Calculated properties

formula; symmetry; case; experimental value; functional; remark; result
Co₃Pd₂Si₅; P4/mmm, tetragonal; on the lattice of Co3Ni2Si5; -; PET-OMat-S (machine-learned potential); -; "elastic tensor component C44 74.00 GPa; Poisson's ratio νH in the Hill approximation 0.419; longitudinal sound velocity vl (polycrystalline) 6.718 km s⁻¹; transverse sound velocity vt of the polycrystalline aggregate 2.502 km s⁻¹; elastic Debye temperature θD 380.9 K"
C40 CrSi₂; -; -0.75% biaxial strain in the (0001) plane; unstrained CrSi2 (P6422): volume 12.02 Å³/atom (diffraction); PET-MAD-S 1.6 (machine-learned potential); -; V/N 11.5 Å3/atom
C₄H₁₀Se; P1, triclinic; on the lattice of C4H10S; -; rVV10; -; mh* (harmonic average over directions) 2.964 m0
Pt₅Ni₃; Cmmm, orthorhombic; no spin; -; BLYP; doubtful: it includes the strain energy of another functional's geometry; total energy minus that of the run with ferromagnetic starting moments 53.17 meV per Ni atom
La10Ag8LiZn; I4/mmm; -; -; DFT-PBEsol; -; mean density of states in a window of roughly ±0.4 eV centred on EF 1.098 states/eV per atom
C₆H₁₄Se₅; C2, monoclinic; at 3 GPa; -; rev-vdW-DF2; -; computed Eg 2.65 eV
spinel CdGa₂O₄; Fd3̄m, cubic; at 4 GPa; CdGa2O4 (Fd-3m) at ambient pressure: band gap 3.5 eV (powder, diffuse reflectance); DFT-PBEsol; -; computed minimum vertical band gap 1.910 eV
BaLi₄Bi₂; R3̄m, rhombohedral; -; -; hybrid DFT (HSE06); -; electron effective mass 0.36 m0
Ag4CdHgSn2S4Se4; P1; at 2 GPa; -; hybrid DFT (HSE06); -; computed Eg 0.93 eV
HfCuGa; P-62m; -; -; MACE-MPA-0 (machine-learned potential); -; B0 124 GPa
C₅H₄Br₂OS₂; C2/c, monoclinic; -; -; DSH; -; computed minimum vertical band gap 4.763 eV
Co2Cu3Pt3; Pm; -; -; PET-OMat-S (machine-learned potential); without LO-TO splitting; ω_max(Γ) 231 cm^-1